Calculated properties

PBE+D3(BJ) gives ZnSn5O6 (Pmm2) (-2% uniaxial strain along [010]) (remark: doubtful: the gap is so narrow that the bands may be crossed or inverted) a calculated band gap of 0.10 eV. PBE0@PBE predicts that Ta3NbO10 (Pmm2) has a calculated band gap of 4.32 eV. PW91 predicts that TaScC2 (P6_3/mmc) (+1% biaxial strain in the (11-20) plane) has a calculated band gap of 0.00 eV. LDA (VWN) gives CdSnO2 (P4mm) (at 3 GPa) a calculated band gap of 0.32 eV. Experiment gives BeTe (zinc blende, F-43m) a band gap of 2.8 eV (300 K, indirect, optical reflection). HSE06+D3(BJ) predicts that rocksalt beryllium telluride has a calculated band gap of 0.00 eV. PBE predicts that Co2SrO3 (Cmmm) (no spin) has a calculated band gap of 0.00 eV. r²SCAN gives ordered In0.75Ga0.25Se0.75S0.25 (P3m1) a calculated band gap of 0.90 eV. PBE predicts that Al2Cu3Ni3 (P-4m2) (-1.5% biaxial strain in the (110) plane, other dimensions held) has a calculated band gap of 0.00 eV. B3LYP+D3(BJ)-ATM gives ordered Mg0.6Zn0.4O (R-3m) (-4.5% biaxial strain in the (0001) plane) a calculated band gap of 4.59 eV. Measurements on KF (Fm-3m) find a band gap of 11.0 eV (rock-salt, approximate). HSE06@PBE predicts that B1 potassium fluoride has a calculated band gap of 8.90 eV. In the lab, In0.5Al0.5P (zincblende random alloy, F-43m) shows a smallest direct gap of 2.6 eV (film, low-temperature optical absorption). HSE06@PBE gives ordered In0.5Al0.5P (P-4m2) (-1% biaxial strain in the (001) plane) a calculated band gap of 2.15 eV. As measured, unstrained BaTiO3 (tetragonal, P4mm) has a band gap of 3.2 eV. GLLB-SC gives tetragonal barium titanate (-0.75% biaxial strain in the (001) plane) a calculated band gap of 3.89 eV. PBE+D3(BJ) predicts that AuSbSn2O6 (Pmm2) has a calculated band gap of 0.44 eV. HSE06 predicts that Ti2YLuO6 (P4/mmm) has a calculated band gap of 0.00 eV. r²SCAN predicts that BiInCs2F6 (Fm-3m) has a calculated band gap of 2.19 eV. PBE0 gives AlIn2SbAs2 (I-4m2) (-2% biaxial strain in the (001) plane) a calculated band gap of 1.03 eV.